Computed values

Task: estimate the r2SCAN+D3(BJ) result for 14H-silicon carbide in P3m1 (+1.6% biaxial strain in (0001), no Poisson relaxation).
Answer: calculated band gap 2.11 eV
Measurements on unstrained SiC (4H, P63mc) find a band gap of 3.26 eV (indirect).

Task: estimate the PBE+D3(BJ) result for monoclinic In4S3Te3 in P2/m.
Answer: density 5.923 g/cm³, mean distance to the nearest neighbour 2.689 Å, lattice constant a 7.036 Å, lattice constant b 3.969 Å, lattice constant c 9.577 Å and β of the conventional cell 100.5 °

Q: What does r2SCAN+D4 give for trigonal In3GaTeSe3 in P3m1 (-2.4% isotropic strain within the (0001) plane)?
A: The calculated band gap is 0.44 eV.

Q: What does DFT-LDA give for cubic perovskite rubidium lead bromide?
A: The electron effective mass is 0.17 m_e.

Q: What does AM05 give for alpha-cadmium sulfate in Pmn2_1 (remark: without LO-TO splitting)?
A: The highest zone-center phonon is 1093 cm-1.

Q: What does PET-MAD-S 1.6 (machine-learned potential) give for orthorhombic Nb4CN3 in Pmm2 (shear strain of +1.12% between the [100] and [001] directions)?
A: The energy relative to the unstrained cell is 0.738 meV/atom and the shear stress is 1.893 GPa.

Task: estimate the GGA-PBE result for tetragonal PZT 50/50 in P4mm.
Answer: formation energy -2.38 eV/atom

Q: What does GGA-PBE give for tetragonal Pr2V6AsP4 in I4/mmm?
A: The volume is 17.0 Å³/atom.

Task: estimate the rigid-ion Morse (force field) result for TiSi2O6 in C2 (+1.6% biaxial strain in the (001) plane).
Answer: energy relative to the unstrained cell 1.527 meV/atom and mean in-plane stress, positive in tension 1.038 GPa

Q: What does GGA-PBEsol give for cubic intermetallic Be2NiCo in Fm-3m?
A: The density is 6.636 g/cm³, the mean distance to the nearest neighbour is 2.226 Å, the lattice constant a is 5.140 Å and the mean distance from the Ni site to its 8 nearest neighbours is 2.226 Å.

Task: estimate the WC result for tetragonal intermetallic HgBi3 in I4/mmm.
Answer: mean Fermi velocity 9.879 10⁵ m/s

Task: estimate the GGA-PBEsol result for orthorhombic tin silicide SnSi in Pmma.
Answer: density of states within about 0.2 eV of the Fermi level 0.145 states/eV per atom

Q: What does MACE-MPA-0 (machine-learned potential) give for cubic calcium strontium tin oxide CaSrSn2O6 in Fm-3m?
A: The shear modulus (Hill average) is 84.65 GPa, the Young's modulus (Hill average) is 212.7 GPa, the elastic constant C11 is 282.5 GPa, the elastic constant C12 is 77.24 GPa, the elastic constant C44 is 74.41 GPa and the Poisson's ratio (Hill average) is 0.257.

Task: estimate the GGA-PBEsol result for rhombohedral scandium aluminum nitride Sc3AlN4 in R-3m ([11-20] axis strained by +2%, remaining dimensions unchanged).
Answer: mean distance to the nearest neighbour 2.174 Å, shortest distance from Sc to its first shell of neighbours 2.216 Å and longest distance from Sc to its first shell of neighbours 2.235 Å

Q: What does PBE+U give for monoclinic K2CoTe2O6 in C2/m?
A: The volume is 17.3 Å³/atom.

Task: estimate the SevenNet-l3i5+D3(BJ) (machine-learned potential) result for tetragonal magnesium mercury iodide MgHgI4 in P-4m2.
Answer: formation energy -0.91 eV/atom

Q: What does r²SCAN give for Zr in Fm-3m?
A: The volume is 23.3 Å³/atom.
Experimentally, Zr (Im-3m) has a volume of 23.72 Å³/atom (diffraction).

Q: What does GGA-PBEsol give for a nanosheet of indium(III) selenide?
A: The formation energy is -0.46 eV/atom.

Q: What does HSE give for HfO2 in Pca21 (at 8 GPa)?
A: The calculated smallest direct gap is 6.259 eV.
In experiments on HfO2 (monoclinic, P21/c) at ambient pressure, the smallest direct gap is 5.61 eV (powder, 300 K, diffuse reflectance).

Q: What does MS2 give for Al2PSb in P3m1 (-1.5% uniaxial strain along [11-20])?
A: The hole mass (harmonic mean over directions) is 0.294 m_e.

Task: estimate the HSE06@PBE result for monoclinic cesium germanium iodide in P2_1/m (at the lattice parameters of RbGeI3).
Answer: calculated smallest direct gap 3.261 eV
Experiment gives unstrained CsGeI3 (R3m) a band gap of 1.6 eV.

Q: What does DFT-LDA give for hexagonal niobium phosphide in P6_3/mmc (starting from the NiAs-type structure)?
A: The density of states within about 0.2 eV of the Fermi level is 0.401 states/eV per atom and the energy relative to the I41md structure is 54.23 meV/atom.

Task: estimate the r2SCAN+rVV10 result for monoclinic Li4GeCO6 in C2.
Answer: electron effective mass 1.30 m_e

Q: What does GGA-PBEsol give for tetragonal intermetallic PtAu in P4/mmm (remark: without LO-TO splitting)?
A: The highest zone-center phonon is 177 cm-1.